DFT-r2SCAN predicts that an O atom occupying a N lattice site (site 2 of 4) in HfZr₆N₇ [I4/mmm] (14.3% O) has a near-Fermi-level density of states (DOS, window half-width ≈ 0.4 eV) of 0.340 states/eV per atom. DD-RSH-CAM gives Ga₂Te₅ [C2/m] a calculated energy band gap of 0.8 eV. Measurements on Ga2Te5 (I4/m) find a smallest direct gap of 1.36 eV (film, optical absorption corrected for scattering). DFT-PBEsol gives Ga₄P₂NSb [Cm] a calculated energy band gap of 0.0 eV. DFT-PBEsol gives a neutral Mg vacancy (site 2 of 2) in MgZn2O3 [Pm] (24-atom cell) a M_tot per cell of 1.999 Bohr magnetons and a largest atomic spin magnetic moment of 0.375 Bohr magnetons. HSEsol gives AgCu₉ (101) [P4/mmm] (10.2 Å film) a near-Fermi-level density of states (DOS, window half-width ≈ 0.2 eV) of 0.241 states/eV per atom. DFT-PBEsol gives a Mn atom occupying a Fe lattice site in Ta₃FeS₆ [P6₃22] (1 in 4) a near-Fermi-level density of states (DOS, window half-width ≈ 0.4 eV) of 0.342 states/eV per atom, a spin polarisation in the vicinity of the Fermi level of 12.18 %, a M_tot per cell of 6.384 Bohr magnetons and a largest atomic spin magnetic moment of 3.832 Bohr magnetons. r2SCAN+rVV10 predicts that Fe₂CoNi₃ (010) [Cmmm] (20.9 Å film) has a surface energy of 2.9 J/m². PBEsol+D3 predicts that CsK5S6 [Amm2] (remark: doubtful: it includes the strain energy of another functional's geometry) has a formation enthalpy of -1.1 eV/atom. DFT (LDA) gives Cs₃BAs₂ [C2/c] (remark: doubtful: it includes the strain energy of another functional's geometry) a formation enthalpy of -0.4 eV/atom. MACE-MPA-0 (machine-learned potential) gives Rh₄Co₅ [I4/mmm] a lowest optical phonon frequency at Γ (imaginary shown as negative) of 108.7 1/cm. DFT-PBEsol predicts that Nb₁₂InSb₃ [Pmmm] has a near-Fermi-level density of states (DOS, window half-width ≈ 0.4 eV) of 0.975 states/eV per atom. HISS gives ordered CdSe₀.₄Te₀.₆ (100) [Imm2] (9.0 Å film) an ionization energy of 6.2 eV. DFT-r2SCAN gives La₄Te₇ [Cmm2] a near-Fermi-level density of states (DOS, window half-width ≈ 0.4 eV) of 0.147 states/eV per atom. r2SCAN+D3(BJ) gives the (11-20) surface of BaCdOS [P63mc] (8.3 Å film) an ionization energy of 4.7 eV. DFT-PBEsol gives a Pt atom occupying a Cd lattice site in rocksalt CdSe (1 in 27) a calculated occupied-unoccupied gap of 0.000 eV. DFT-r2SCAN predicts that Ti substituting for Ta (next to 12 Co, 1 Ta and 3 W) in Ta3WCo8 [P3m1] (1 in 9) has a substitution energy of -0.1 eV. DFT-r2SCAN gives a Sn atom occupying a P lattice site in GaBPSb [P3m1] (1 in 9) an a-axis length of 3.774 Å, a lattice parameter c of 6.347 Å, a mean dopant–nearest-neighbour distance of 2.226 Å and a relative variation of the volume per atom of 1.863 %. DFT-HSE06 gives a Sn atom occupying a Mg lattice site in rocksalt MgO (1 in 16) a calculated widest gap in the density of states around EF of 3.358 eV and a calculated occupied-unoccupied gap of 3.358 eV. In experiments on undoped MgO (rock-salt, Fm-3m), the band gap is 7.8 eV (approximate). MACE-MPA-0 (machine-learned potential) predicts that a neutral S vacancy (site 2 of 3) in Na₅InS₄ [P2₁/m] (40-atom cell, from the pure elements) has an E_form of 2.6 eV. DFT-HSE06 gives In₂TiF₆ (010) [C2/m] (15.0 Å film) a calculated smallest valence-to-conduction band gap at the same k-point of 2.304 eV. HSEsol predicts that the (010) surface of LaPTe [Pnma] (8.0 Å film) has a calculated smallest valence-to-conduction band gap at the same k-point of 0.515 eV. DFT-PBEsol predicts that Mn₂Rh₂CoIrSi₂ [P4̄m2] has a mean atomic volume of 13 Å³/atom. DFT-PBEsol gives a (111) film of DyAl3 (about 7 Å thick) (remark: doubtful) a total magnetic moment per atom of 1.3 μB/atom. DFT-r2SCAN predicts that Bi₃InS₆ (010) [P2₁/m] (4.0 Å film) has an EA of 4.0 eV.